[PET-OMat-S (machine-learned potential)] CdPb3Te4 (space group R-3m, no. 166): Hill shear modulus = 10.68 GPa, Young's modulus E in the Hill approximation = 29.32 GPa, c11 = 49.99 GPa, c12 = 33.93 GPa, c13 = 30.82 GPa, c33 = 54.86 GPa
[PW91] TiS (space group Fm-3m) (remark: doubtful: it includes the strain energy of another functional's geometry): enthalpy of formation = -1.25 eV per atom; vs experiment: TiS (P63/mmc): formation enthalpy = -65 kcal/mol (298 K)
[PET-MAD-S 1.6 (machine-learned potential)] ordered Si0.5Sn0.5 (space group Pmma, no. 51), -1.2% biaxial strain in the (100) plane: V/N = 26.6 Å3/atom
[PBE+U] Al22Eu3La3 (space group Cm, no. 8): V/N = 21.2 Å3/atom
[PBEsol] MoReS2Te2 (space group Imm2, no. 44): V/N = 21.3 Å3/atom
[MACE-MPA-0 (machine-learned potential)] diplatinum silicide (Pt2Si) (space group P63/mmc, no. 194), at 20 GPa: V/N = 13.8 Å3/atom; vs experiment: Pt2Si (I4/mmm) at ambient pressure: volume = 15.49 Å³/atom (diffraction)
[PW91] O6SnSrZr2 (space group P4/mmm, no. 123) (remark: doubtful: it includes the strain energy of another functional's geometry): enthalpy of formation = -2.89 eV per atom
[GFN1-xTB (tight binding)] WMoSe4 (space group P-6m2), -1.2% biaxial strain in the (0001) plane (remark: doubtful: it relaxed to a cell whose proportions differ from the given one's by over 8%): computed energy band gap = 1.14 eV; vs experiment: Mo0.5W0.5Se2 (monolayer, P63/mmc): optical gap = 1.57 eV (monolayer, 300 K, photoluminescence)
[MEAM (force field)] Fe2Ni (space group C2/m), +1% biaxial strain in the (001) plane: elastic strain energy = 1.398 meV/atom, average in-plane normal stress (+ tensile, − compressive) = 1.869 GPa
[PBEsol] ordered CuIn0.75Ga0.25O2 (space group P2/m, no. 10): electron effective mass = 0.47 m₀
[GFN1-xTB (tight binding)] Ga4SbAs3 (space group P-43m), +3% uniaxial strain along [110]: V/N = 25.6 Å3/atom
[PBEsol] Ti2N2O (space group Cmc21), -0.75% biaxial strain in the (010) plane: longest O–neighbour distance in the first coordination sphere = 1.808 Å, lattice strain perpendicular to the (010) planes = 1.062 %
[PET-MAD-S 1.6 (machine-learned potential)] ordered Ga1.5Al0.5NP (space group P3m1, no. 156): V/N = 15.3 Å3/atom
[r²SCAN] orthorhombic nickel germanide, +1.6% uniaxial strain along [100], other dimensions held: computed energy band gap = 0.00 eV
[revPBE] CGeSn2 (space group R3m, no. 160) (remark: doubtful): average band velocity magnitude at EF = 4.497 10⁵ m/s
[PBEsol] ordered Sn0.875Si0.125 (space group P-43m, no. 215): V/N = 32.6 Å3/atom